Computed values

A native O interstitial in orthorhombic lanthanum yttrium oxide was studied in the study of a defect (r²SCAN, against HSE06's band edges), where its defect formation enthalpy at mid-gap EF under the growth conditions most favourable to the defect equals -0.33 eV and its formation energy of the interstitial with the Fermi level at midgap, referenced to the pure element equals -1.43 eV. Within r²SCAN+U, RbYMnWO6 (P21) is found to have a shear modulus μ of 36 GPa and a Young's modulus of 92 GPa. AlCrMgO4 spinel (Imma) was studied in r²SCAN, where its theoretical bandgap equals 3.18 eV. The (010) surface of Co3Ga2Ge2 (Immm) was studied in r²SCAN+rVV10, where its workfunction equals 4.76 eV. copper(I) vanadate (Cu3VO4) (I-42m) was studied in a fit to the RPA's screening (on r²SCAN's bands), where its screening parameter μ equals 1.37 Å⁻¹. Within HSEsol, PbMg17Zn18Se18S18 (P3m1) is found to have a mean atomic volume of 22.7 Å³/atom. Within HSE, LiNbO3-type ZnSnO3 (R3c) (remark: the crystal is unstable) is found to have an O2 release energy of 4.84 eV per molecule. Within RPA, on RPBE's structures, a Te2Tl3(10-11) slab (P-3m1) (sites: 1) (remark: relaxed again to a c axis 8% longer than its try's) is found to have an E_ads(H) from the RPA of 0.41 eV. CdPbPd3S2 (R-3m) was studied in r²SCAN, where its shear modulus μ equals 25 GPa and its Young's modulus equals 66 GPa. an In2K3Te4(010) slab (Pnnm) was studied in r²SCAN, where its workfunction equals 2.52 eV. Within DD-RSH-CAM with spin-orbit coupling, Al7BiO48Si16 (P1) is found to have a theoretical bandgap of 6.37 eV. Measurements on MoAl4 (Cm) find a density of 4.287 g/cm³ (X-ray). MoAl4 (Cm) was studied in r²SCAN, where its density equals 4.28 g cm⁻³, its decomposition energy (negative if stable) equals 44 meV atom⁻¹, its atomization energy per atom equals 4.26 eV per atom and its Fermi-level density of states equals 0.37 per eV per atom. B2MgO6Zr (R-3) was studied in r²SCAN+rVV10, where its ΔHf equals -3.08 eV per atom. Experimentally, CaF5Ti (C2/c) has a volume of 14.94 Å³/atom (293 K, diffraction). Within r²SCAN, CaF5Ti (C2/c) is found to have a mean atomic volume of 14.9 Å³/atom. AgCd2InS4 (I-42m) was studied in HSE, where its theoretical bandgap equals 1.77 eV. The (10-13) surface of AlGeTe3 (P-31m) was studied in r²SCAN+rVV10, where its specific surface energy equals 0.24 J m-2.